## Rb3LiCo2Br8 (space group P-3m1)
HSE06 hybrid DFT results
sizes of the largest moments within atomic spheres (Co): 2.59 μB

## 3R-AgNiO2 (space group R-3m)
HSE06 hybrid DFT results
sizes of the largest moments within atomic spheres (Ni): 1.25 μB
sizes of the largest moments within atomic spheres (O): 0.12 μB
measured: AgNiO2 (2H hexagonal, charge-ordered sqrt3 x sqrt3 cell, P6322): ordered moment 1.522 μB (for Ni, 4 K, neutron powder diffraction)

## Ag6TaF12 (space group R-3)
HSE06 hybrid DFT results
sizes of the largest moments within atomic spheres (Ag): 0.11 μB

## trigonal MgTi3S6 (space group P-3m1, #164)
HSE06 hybrid DFT results
sizes of the largest moments within atomic spheres (Ti): 0.75 μB

## orthorhombic KV3F9 (space group Amm2, #38)
HSE06 hybrid DFT results
sizes of the largest moments within atomic spheres (V): 1.79 μB

## monoclinic HgTi2I6 (space group C2/m, #12)
HSE06 hybrid DFT results
sizes of the largest moments within atomic spheres (Ti): 0.94 μB

## triclinic Cu2Fe3P6TeO24 (space group P1, #1)
HSE06 hybrid DFT results
sizes of the largest moments within atomic spheres (Fe): 4.08 μB
sizes of the largest moments within atomic spheres (Cu): 0.45 μB

## cubic Ba8Pt4Sc3O18 (space group Pm-3m, #221)
HSE06 hybrid DFT results
sizes of the largest moments within atomic spheres (Pt): 0.14 μB

## monoclinic CsTi2Cl7 (space group P21/m, #11)
HSE06 hybrid DFT results
sizes of the largest moments within atomic spheres (Ti): 0.78 μB

## triclinic Li5Mn2Fe3O10 (space group P-1, #2)
HSE06 hybrid DFT results
sizes of the largest moments within atomic spheres (Fe): 4.02 μB
sizes of the largest moments within atomic spheres (Mn): 3.22 μB
sizes of the largest moments within atomic spheres (O): 0.23 μB

## monoclinic FeSn(PO4)2 (space group P21/m, #11)
HSE06 hybrid DFT results
sizes of the largest moments within atomic spheres (Fe): 3.40 μB

## FeTiWO6 (space group P42nm)
HSE06 hybrid DFT results
sizes of the largest moments within atomic spheres (Fe): 3.50 μB